DFT results

compound  symmetry  case  experiment  functional  remark  calculated minimum vertical band gap [eV]
ordered Hg0.5Zn0.5S0.75Se0.25  Pm, #6  -  -  DFT-HSE06  -  0.983
ordered In0.75Sc0.25N  Pm, #6  -  -  DFT-PBEsol  -  0.721
LuYAl2O6  P4/mmm, #123  -  -  DFT-PBEsol  -  3.553
ordered Si0.5Ge2.5N4  Pm, #6  +0.75% (001) biaxial strain  -  HSE06@PBE  -  3.958
orthorhombic indium monosulfide  -  -  smallest direct gap 2.58 eV (orthorhombic, single crystal, 10 K, optical absorption)  GW (G0W0@PBEsol)  -  2.182
baddeleyite-type titania  -  -  TiO2 (anatase, I41/amd): smallest direct gap 3.5 eV  PBE0  -  4.571
Sc2PbS4  Pnma, #62  -1.2% (001) biaxial strain  -  PBE0  -  3.331
NaMnAs  P4/nmm, #129  -  -  DFT (LDA)  doubtful: the gap is so narrow that the bands may be crossed or inverted  0.147
GeF2  Fm-3m  -  -  GLLB-SC  -  6.379
GeSi2C3  P3m1  on the lattice of SnSi2C3  -  HSE06+D3(BJ)  -  4.033
ordered Hf0.5Zr0.25Ti0.25O2  Cm, #8  +3% [001] uniaxial strain  -  DFT-PBEsol  -  3.011
HfSiC2  R3m, #160  -  -  vdW-DF  -  1.325
potassium tetrachloropalladate (K2PdCl4)  P4/mmm, #123  (100) plane strained biaxially by +3.6%, remaining dimensions unchanged  unstrained K2PdCl4 (P4/mmm): optical gap 1.83 eV (single crystal, 8 K, optical absorption)  DFT-PBEsol  -  1.597
Ag2InScO4  P-3m1, #164  -1% (0001) biaxial strain  -  HSEsol  -  3.136
ordered LiTa0.5Nb0.5O3  P4/m, #83  -  -  HSE06@PBE  -  4.227
Pb6S3SeTe2  P2/m, #10  -1.5% (001) biaxial strain  -  DFT-PBE  doubtful: the gap is so narrow that the bands may be crossed or inverted  0.168